Calculated properties

* K2PtSeS (space group Pmmm), -2.4% biaxial strain in the (001) plane: GW (G0W0 from PBE) theoretical lowest direct bandgap 2.996 eV
* Y$_{3}$AlN$_{4}$ (space group P-43m, no. 215): PBE0 theoretical lowest direct bandgap 2.420 eV
* InN: r²SCAN+D4 (remark: doubtful: the gap is so narrow that the bands may be crossed or inverted) theoretical lowest direct bandgap 0.098 eV [measured: band gap = 0.7 eV (300 K, direct)]
* KNa$_{2}$AgO$_{2}$ (space group I4mm, no. 107): GW (G0W0 from PBE) theoretical lowest direct bandgap 4.043 eV
* YNbO4 (space group P-4m2): DFT (PBEsol) theoretical lowest direct bandgap 2.113 eV [measured: YNbO4 (monoclinic fergusonite, C2/c): band gap = 4.55 eV (powder, UV-vis diffuse reflectance)]
* LuAlHfO$_{5}$ (space group Amm2, no. 38): optB88-vdW theoretical lowest direct bandgap 3.603 eV
* In$_{8}$Te$_{3}$Se$_{3}$S$_{2}$ (space group P3m1, no. 156), strained +4.5% in shear between [1-100] and [0001]: r²SCAN+D4 theoretical lowest direct bandgap 0.384 eV
* KZnF$_{3}$ fluoroperovskite, -2.4% strain along the [001] axis, no transverse cell relaxation: HSE06 hybrid DFT theoretical lowest direct bandgap 7.576 eV